Simulation summary

Q: What does DFT (PBEsol) give for orthorhombic HfSi2O6 (C222)?
A: The V/N is 17.0 Å³/atom.

Q: What does DFT (PBEsol) give for GaN (P-6m2) (at 10 GPa)?
A: The V/N is 9.5 Å³/atom.
Measurements on GaN (P63mc) at ambient pressure find a volume of 11.52 Å³/atom (diffraction).

Task: estimate the DFT (PBEsol) result for monoclinic NbTaY2O8 (C2) (biaxially strained by -1.5% in the (100) plane).
Answer: V/N 11.8 Å³/atom

Q: What does DFT (PBE) give for tetragonal VIrSr2O6 (I4/m) (biaxially strained by +2% in the (110) plane)?
A: The V/N is 12.3 Å³/atom.

Q: What does RPBE give for orthorhombic ordered Cd0.5Zn0.5O (Pmc2_1) (ε_[001] = +2%, uniaxial)?
A: The V/N is 15.0 Å³/atom.

Task: estimate the PET-OMAD-S (machine-learned potential) result for epsilon-TiH2 (I4/mmm) (biaxially strained by -0.8% in the (001) plane).
Answer: V/N 7.0 Å³/atom
In the lab, unstrained TiH2 (I4/mmm) shows a volume of 7.25 Å³/atom (diffraction).

Task: estimate the r2SCAN meta-GGA result for WMoIrPt (Pmm2) (+1% uniaxial strain along [001]).
Answer: V/N 15.1 Å³/atom

Task: estimate the r2SCAN meta-GGA result for cubic Ga2PdLi (Fm-3m) (biaxially strained by +2.4% in the (001) plane).
Answer: V/N 14.4 Å³/atom
As measured, unstrained Ga2PdLi (Fm-3m) has a volume of 13.87 Å³/atom (diffraction).

Q: What does DFT (PBEsol) give for KAgB2H8 (P3m1)?
A: The V/N is 12.7 Å³/atom.

Task: estimate the CHGNet 0.3.0 (machine-learned potential) result for trigonal Al2Ga4N3P3 (P3m1) (biaxially strained by +1% in the (0001) plane).
Answer: V/N 15.7 Å³/atom

Q: What does DFT (PBE) give for rhombohedral ordered AlP0.5Sb0.5 (R3m)?
A: The V/N is 25.2 Å³/atom.

Q: What does Stillinger-Weber (force field) give for Zn3SeTe2 (Cmc21) (+1.5% biaxial strain in the (001) plane)?
A: The V/N is 26.9 Å³/atom.

Task: estimate the DFT (PBE) result for monoclinic AgPSe2 (C2/m).
Answer: V/N 24.4 Å³/atom

Q: What does DFT (PBEsol) give for trigonal GaInPAs (P3m1)?
A: The V/N is 24.0 Å³/atom.

Q: What does DFT-LDA give for Pt2NiAg2Cu7 (Pmm2) (+1% biaxial strain in the (001) plane)?
A: The V/N is 12.5 Å³/atom.

Q: What does DFT (PBE) give for cubic FePd (Pm-3m) (remark: not the ground state)?
A: The V/N is 14.2 Å³/atom.

Task: estimate the DFT (PBEsol) result for tetragonal TiHfSr2O6 (I4/m).
Answer: V/N 12.6 Å³/atom

Task: estimate the optB86b-vdW result for hexagonal GaPtMn (P6_3/mmc) (biaxially strained by -2.4% in the (0001) plane).
Answer: V/N 14.1 Å³/atom
In the lab, unstrained GaPtMn (P63/mmc) shows a volume of 15.08 Å³/atom (diffraction).

Q: What does DFT (PBE) give for orthorhombic ordered Ta0.5Nb0.5P (Imm2)?
A: The V/N is 16.0 Å³/atom.

Q: What does RPBE give for hexagonal NbN (P6_3mc)?
A: The V/N is 13.4 Å³/atom.
As measured, NbN (Fm-3m) has a volume of 10.50 Å³/atom (diffraction).

Task: estimate the EAM (force field) result for fluorite-type Al2Cu (Fm-3m) (+0.5% biaxial strain in the (111) plane).
Answer: V/N 15.2 Å³/atom
Experimentally, unstrained Al2Cu (I4/mcm) has a volume of 14.96 Å³/atom (diffraction).

Task: estimate the PBE+U result for orthorhombic In2Zn2PdEu (Cmcm).
Answer: V/N 22.4 Å³/atom

Q: What does MEAM (force field) give for orthorhombic Ni3Pt5 (Cmm2) (biaxially strained by -1% in the (100) plane)?
A: The V/N is 13.5 Å³/atom.

Q: What does rev-vdW-DF2 give for monoclinic ordered W0.25Mo0.75O3 (Pm) (biaxially strained by +2% in the (001) plane)?
A: The V/N is 12.9 Å³/atom.

Task: estimate the DFT (PBEsol) result for tetragonal BiInBa (I4_1md).
Answer: V/N 37.0 Å³/atom

Q: What does LAK give for rhombohedral GaInAl2O6 (R3) (under 4 GPa) (remark: doubtful: the cell isn't fully relaxed)?
A: The V/N is 9.8 Å³/atom.

Q: What does r2SCAN meta-GGA give for tetragonal Sn2HgPb2Te5 (P4mm) (biaxially strained by +2% in the (001) plane)?
A: The V/N is 32.9 Å³/atom.

Task: estimate the GFN1-xTB (tight binding) result for orthorhombic ReMo3S8 (Pmm2) (remark: doubtful: it relaxed to a cell whose proportions differ from the given one's by over 8%).
Answer: V/N 17.7 Å³/atom

Q: What does PBE+D3(BJ) give for hexagonal GaAuSe2 (P-6m2)?
A: The V/N is 26.8 Å³/atom.

Task: estimate the revPBE result for trigonal ordered In0.5Ga0.5Sb (P3m1).
Answer: V/N 33.9 Å³/atom

Q: What does DFT (PBE) give for CuSbOS (R3m)?
A: The V/N is 17.7 Å³/atom.

Q: What does CHGNet 0.3.0 (machine-learned potential) give for L21 Pd2MnGe?
A: The V/N is 15.2 Å³/atom.